Calculated properties

When Zr3Nb2MoN6 [P3m1] is calculated with DFT (PBEsol) (remark: without LO-TO splitting), the highest optical phonon frequency at Γ is 646 cm^-1.
When Sc2InGaN4 [R3m] is calculated with r2SCAN meta-GGA (remark: without LO-TO splitting), the highest optical phonon frequency at Γ is 655 cm^-1.
We ran r2SCAN meta-GGA on Zr2TaRu6Sn3 [Cmmm] (remark: without LO-TO splitting) and found that its highest optical phonon frequency at Γ is 244 cm^-1.
When BiSbTe5 [Cm] is calculated with rVV10 (remark: without LO-TO splitting), the highest optical phonon frequency at Γ is 156 cm^-1.
When MoVS2Se2 [P3m1] is calculated with BEEF-vdW (remark: without LO-TO splitting), the highest optical phonon frequency at Γ is 418 cm^-1.
When ZnPd3 [I4/mmm] is calculated with r2SCAN meta-GGA (remark: without LO-TO splitting), the highest optical phonon frequency at Γ is 217 cm^-1.
When TiCu2Si [P4/mmm] is calculated with SevenNet-l3i5 (machine-learned potential) (remark: without LO-TO splitting), the highest optical phonon frequency at Γ is 325 cm^-1.
When TaRu5 [Cmmm] (using the TaNi5 cell parameters) is calculated with HSE06 hybrid DFT (remark: without LO-TO splitting), the highest optical phonon frequency at Γ is 350 cm^-1.
We ran DFT (PBEsol) on W2CuRh [Pmm2] (remark: without LO-TO splitting) and found that its highest optical phonon frequency at Γ is 234 cm^-1.
When NaLi2LaP2 [P-3m1] is calculated with DFT (PBEsol) (remark: without LO-TO splitting), the highest optical phonon frequency at Γ is 405 cm^-1.
We ran HSE06 hybrid DFT on ordered Sn0.5Ge0.5O2 [Pmmm] (remark: without LO-TO splitting) and found that its highest optical phonon frequency at Γ is 874 cm^-1.
We ran r2SCAN meta-GGA on CsKSe [P42/mmc] (using the CsKS cell parameters) (remark: without LO-TO splitting) and found that its highest optical phonon frequency at Γ is 140 cm^-1.
Measurements on MoO2 (monoclinic, P21/c) find a highest zone-centre phonon of 740 cm⁻¹ (film, Raman spectroscopy). We ran r2SCAN meta-GGA on tetragonal molybdenum dioxide (under +3.6% shear between [110] and [001]) (remark: without LO-TO splitting) and found that its highest optical phonon frequency at Γ is 604 cm^-1.
When fluorite-type cobalt disilicide [Fm-3m] is calculated with HSE06 hybrid DFT (remark: without LO-TO splitting), the highest optical phonon frequency at Γ is 350 cm^-1.
We ran r2SCAN meta-GGA on Ga5AlN6 [Cmmm] (under biaxial strain of -1% in the (001) plane) (remark: without LO-TO splitting) and found that its highest optical phonon frequency at Γ is 676 cm^-1.
When TiSeTe [P-3m1] (on the lattice of HfSeTe) is calculated with HSE06+D3(BJ) (remark: without LO-TO splitting), the highest optical phonon frequency at Γ is 285 cm^-1.